Calculated properties

## B2 AlRu (space group Pm-3m, No. 221)
r2SCAN results
basal-plane ρ_e-ph at 300 K: 6.907 μΩ·cm
phonon-limited electrical resistivity ρ_c at 300 K: 6.883 μΩ·cm
λ_ep: 0.390
electron mean free path at 300 K: 8.742 nm
lab value: resistivity 14.3 μΩ cm (polycrystal, 300 K, van der Pauw)

## Hf (space group P6/mmm)
r2SCAN results
basal-plane ρ_e-ph at 300 K: 34.94 μΩ·cm
phonon-limited electrical resistivity ρ_c at 300 K: 37.26 μΩ·cm
λ_ep: 0.374
electron mean free path at 300 K: 5.119 nm
lab value: Hf (P63/mmc): electron–phonon coupling constant 0.34 (empirical, from tunnelling, Tc and specific heat); Hf (hexagonal, P63/mmc): resistivity 32 μΩ cm (single crystal, in the basal plane, 273 K), resistivity 32.7 μΩ cm (single crystal, along c, 273 K)

## MoH2 (molybdenum hydride) (space group I4/mmm, No. 139), in the unit cell of TiH2
PBEsol results
basal-plane ρ_e-ph at 300 K: 21.66 μΩ·cm
phonon-limited electrical resistivity ρ_c at 300 K: 25.48 μΩ·cm
λ_ep: 0.989
electron mean free path at 300 K: 2.615 nm

## B2CNi2Y (space group I4/mmm, No. 139)
PBEsol results
basal-plane ρ_e-ph at 300 K: 26.38 μΩ·cm
phonon-limited electrical resistivity ρ_c at 300 K: 37.49 μΩ·cm
λ_ep: 0.588
electron mean free path at 300 K: 4.267 nm
lab value: resistivity 50 μΩ cm (polycrystal, 300 K, four-probe)

## bcc Ba, +1.2% [111] uniaxial strain
r2SCAN results
basal-plane ρ_e-ph at 300 K: 25.43 μΩ·cm
phonon-limited electrical resistivity ρ_c at 300 K: 23.92 μΩ·cm
λ_ep: 0.214
electron mean free path at 300 K: 14.24 nm
lab value: unstrained Ba (Im-3m): resistivity 36 μΩ cm (293 K), resistivity 34.3 μΩ cm (300 K, 99.5% purity)

## HfZr2C3 (space group I4/mmm), on the lattice of HfTa2C3
PBEsol results
basal-plane ρ_e-ph at 300 K: 9.789 μΩ·cm
phonon-limited electrical resistivity ρ_c at 300 K: 9.636 μΩ·cm
λ_ep: 0.136
electron mean free path at 300 K: 33.83 nm

## LaCu2 intermetallic (space group P6/mmm, No. 191), +1.6% [0001] uniaxial strain
PBEsol results
basal-plane ρ_e-ph at 300 K: 14.94 μΩ·cm
phonon-limited electrical resistivity ρ_c at 300 K: 26.26 μΩ·cm
λ_ep: 0.407
electron mean free path at 300 K: 6.704 nm

## 3C-Ag, +0.75% (001) biaxial strain
r2SCAN results
basal-plane ρ_e-ph at 300 K: 1.813 μΩ·cm
phonon-limited electrical resistivity ρ_c at 300 K: 1.805 μΩ·cm
λ_ep: 0.143
electron mean free path at 300 K: 48.58 nm
lab value: unstrained Ag (Fm-3m): resistivity 1.61 μΩ cm (298 K, high purity), resistivity 1.59 μΩ cm (DC), electron–phonon coupling constant 0.1 (empirical, from tunnelling, Tc and specific heat)